LuRu (Pm-3m): calculated and measured properties

Lattice constant a
- calculated, DFT-PBEsol: 3.289 Å
- calculated, DFT-r2SCAN: 3.312 Å
- lab: 3.329 Å (diffraction)

Volume
- calculated, rSCAN: 18.22 Å³/atom
- calculated, DFT (LDA): 17.18 Å³/atom
- calculated, DFT-HSE06: 18.39 Å³/atom
- calculated, OFR2: 17.91 Å³/atom
- calculated, r2SCAN+SOC: 18.12 Å³/atom
- calculated, DFT-PBEsol: 17.78 Å³/atom
- calculated, rev-vdW-DF2: 18.13 Å³/atom
- calculated, PET-OMAD-S (machine-learned potential): 17.76 Å³/atom
- calculated, HSEsol+SOC: 17.75 Å³/atom
- calculated, r2SCAN+rVV10: 17.92 Å³/atom
- calculated, PET-OMat-S (machine-learned potential): 18.45 Å³/atom
- calculated, DFT-PBE: 18.6 Å³/atom
- calculated, optB88-vdW: 18.35 Å³/atom
- calculated, DFT-r2SCAN: 18.17 Å³/atom
- lab: 18.45 Å³/atom (diffraction)